First-principles data

| formula | space group | case | method | remark | top zone-centre optical mode [1/cm] | measured |
|---|---|---|---|---|---|---|
| γ-Mg2GeO4 | - | - | GGA-PBEsol | without LO-TO splitting | 744 | highest zone-centre phonon 777 cm⁻¹ (powder, Raman) |
| AlInZn3S6 | R3m, #160 | on the lattice of Zn3GaAlS6 | r²SCAN+D3(BJ) | without LO-TO splitting | 449 | - |
| CaNb2O6 | C2/m | +1% biaxial strain in the (001) plane | r2SCAN meta-GGA | without LO-TO splitting | 862 | unstrained CaNb2O6 (Pbcn): highest zone-centre phonon 904 cm⁻¹ (powder, FT-Raman at room temperature) |
| ZnNiLa2 | Amm2, #38 | at 4.5 GPa | PET-OMat-S (machine-learned potential) | without LO-TO splitting | 189 | - |
| WFr2OCl5 | I4mm, #107 | - | HSE06 hybrid DFT | without LO-TO splitting | 1003 | - |
| HfS | P63/mmc, #194 | on the lattice of TiS | GGA-PBEsol | without LO-TO splitting | 459 | - |
| SrPd5 | P6/mmm | - | PET-OMAD-S (machine-learned potential) | without LO-TO splitting | 254 | - |
| gamma-P3N5 | Imm2 | at 8 GPa | r2SCAN meta-GGA | without LO-TO splitting | 1207 | - |
| ZnHgCdSnS4 | Pm, #6 | - | BEEF-vdW | without LO-TO splitting | 293 | - |
| Na2LiRhH6 | P-3m1 | +1.6% biaxial strain in the (0001) plane, other dimensions held | PET-MAD-S 1.6 (machine-learned potential) | without LO-TO splitting | 1869 | - |
| ordered In0.2Al0.8N | Imm2, #44 | -3% biaxial strain in the (001) plane | GGA-PBEsol | without LO-TO splitting | 803 | - |
| HgZn5O6 | C2/m, #12 | - | HSE06 hybrid DFT | without LO-TO splitting | 537 | - |